Ni₃Ag (space group Pm3̄m) by PET-OMat-S (machine-learned potential) => incompressibility 166 GPa
Ga4GeO4 (space group Cmc21), on the lattice of Al4GeO4 by r2SCAN0 => calculated band gap Eg 4.26 eV
Ce₃Ni₂B₂N₃ (space group I4/mmm) by DFT (PBEsol) => average volume per atom 12.5 A^3/atom [expt.: volume = 13.01 Å³/atom (diffraction)]
SrCu2GeSb2 (space group P-3m1), +1% biaxial strain in the (0001) plane by optB88-vdW => density of states N(E) averaged over approximately EF ± 0.2 eV 0.129 states/eV per atom
LaZnAl₂Si (space group I4mm) by r2SCAN meta-GGA => E_form -0.48 eV atom⁻¹
R-Nb2O5 (space group C2/m), -1% biaxial strain in the (010) plane by HSE06 hybrid DFT => average volume per atom 13.7 A^3/atom [expt.: unstrained Nb2O5 (C2/m): volume = 14.64 Å³/atom (diffraction)]
nevskite (BiSe), shear strain of +3% between the [112̄0] and [0001] directions by rVV10 => E(ε) − E(0) 2.121 meV per atom, shearing stress (τ) 0.726 GPa
Hf₃ZrC₂S₂ (space group P3m1) by DFT (PBEsol) => density of states N(E) averaged over approximately EF ± 0.4 eV 0.199 states/eV per atom